Computed values

According to PET-OMat-S (machine-learned potential), tetragonal PbTiO3 in P4mm (remark: doubtful: it relaxed to a cell whose proportions differ from the given one's by over 8%) has a mean atomic volume of 14.0 Å3/atom. When PbTiO3 (P4mm) is measured, the volume is 12.68 Å³/atom (298 K, diffraction).
According to PET-OMat-S (machine-learned potential), ordered Sn₀.₅Si₀.₅O₂ in No. 65 (-1% equibiaxial strain in (001)) has a mean atomic volume of 10.1 Å3/atom.